With vdW-DF-C09, we obtain for the rhombohedral SnGeSeTe(11-20) surface in R3m, No. 160 (d<sub>slab</sub> = 14.9 Å) an electron affinity χ of 4.13 eV.
With HSE06, we obtain for the orthorhombic GaIn<sub>2</sub>AsSb<sub>2</sub>(010) surface in Imm2, No. 44 (d<sub>slab</sub> = 6.7 Å) an electron affinity χ of 4.39 eV.
With PBE0@PBE, we obtain for a 2D form of orthorhombic ordered W<sub>0.5</sub>Mo<sub>0.5</sub>Se<sub>2</sub> in Pmma, No. 51 (1 layer thick) an electron affinity χ of 2.98 eV.
Calculations on the (100) surface of SnSi in Pmma (6.3 Å film, hydrogen-capped) with PBE+D3(BJ) yield an electron affinity χ of 3.39 eV.
With HSE06, we obtain for the (010) surface of Na2S in Pnma (4.3 Å film) an electron affinity χ of 1.42 eV.
Calculations on the (11-20) surface of hexagonal LaCuOS (lanthanum copper oxysulfide) in P-6m2, No. 187 (d<sub>slab</sub> = 4.0 Å) with PBE yield an electron affinity χ of 1.75 eV.
Calculations on the monoclinic ordered InP<sub>0.6</sub>As<sub>0.4</sub>(010) surface in Cm, No. 8 (d<sub>slab</sub> = 8.6 Å) with PBE+D3(BJ) yield an electron affinity χ of 3.81 eV.
Calculations on a sheet of alpha-PtO2 in P-3m1 (2 layers) with LDA yield an electron affinity χ of 6.01 eV.
Calculations on the cubic aluminum arsenide(110) surface (d<sub>slab</sub> = 10.1 Å) with HSE06@PBE yield an electron affinity χ of 4.29 eV. As measured, AlAs (zincblende, F-43m) has an electron affinity of 3.51 eV (298 K).
Calculations on a 2D form of Zn<sub>2</sub>PI with HSEsol (remark: doubtful) yield an electron affinity χ of 3.01 eV.
Calculations on a 2D form of tetragonal CaHBr (calcium hydride bromide) in P4/nmm, No. 129 (1 layer thick) with LDA yield an electron affinity χ of 2.95 eV.
Calculations on the (110) surface of cubic PbCl<sub>2</sub> (lead chloride) in Fm-3m, No. 225 (d<sub>slab</sub> = 12.2 Å) with HSE06 yield an electron affinity χ of 2.98 eV.
Calculations on the (100) surface of Ge4Si in C2/m (17.1 Å film, hydrogen-capped) with HSE06@PBE yield an electron affinity χ of 3.40 eV.
Calculations on a 2D form of monoclinic MoSeTe in C2/m, No. 12 (2 monolayers) with LDA yield an electron affinity χ of 4.23 eV.
With HSE06, we obtain for a 2D form of trigonal PtS<sub>2</sub> (platinum disulfide) in P-3m1, No. 164 (3 monolayers) an electron affinity χ of 4.75 eV.
Calculations on a sheet of Hf2Se3S in Cm (3 layers) with PBEsol yield an electron affinity χ of 5.27 eV.
With r2SCAN+D3(BJ), we obtain for a 2D form of monoclinic ordered MoS<sub>1.5</sub>Se<sub>0.5</sub> in Pm, No. 6 (2 monolayers) (remark: doubtful) an electron affinity χ of 4.04 eV.
With SCAN, we obtain for the zinc blende mercury selenide(110) surface in F-43m, No. 216 (d<sub>slab</sub> = 4.3 Å) an electron affinity χ of 4.27 eV.
Calculations on a 2D form of 1T-tin disulfide (4 monolayers) with PBE+D3(BJ) yield an electron affinity χ of 5.20 eV. When SnS2 (P-3m1) is measured, the electron affinity is 4.16 eV (single crystal, 300 K, slight surface contamination, possible band bending, XPS and IPES).
Calculations on the wurtzite indium arsenide(11-20) surface (d<sub>slab</sub> = 8.7 Å) with PBE yield an electron affinity χ of 4.08 eV. Experiment gives InAs (zincblende, F-43m) an electron affinity of 4.9 eV (298 K).
Calculations on the rhombohedral ordered K<sub>2</sub>Se<sub>0.5</sub>Te<sub>0.5</sub>(11-20) surface in R-3m, No. 166 (d<sub>slab</sub> = 8.3 Å) with PBEsol yield an electron affinity χ of 2.06 eV.
With PBE+D3, we obtain for the monoclinic ordered AlP<sub>0.5</sub>As<sub>0.5</sub>(010) surface in Cm, No. 8 (d<sub>slab</sub> = 9.9 Å) an electron affinity χ of 4.43 eV.
With PBE+D3(BJ), we obtain for a 2D form of hexagonal WSeTe in P6<sub>3</sub>mc, No. 186 (3 monolayers) (remark: doubtful) an electron affinity χ of 3.18 eV.
With LDA, we obtain for the rock salt sodium bromide(110) surface (d<sub>slab</sub> = 4.2 Å) an electron affinity χ of 2.53 eV. When NaBr (Fm-3m) is measured, the electron affinity is 0.4 eV (experimental parameter quoted from the review by Poole et al.).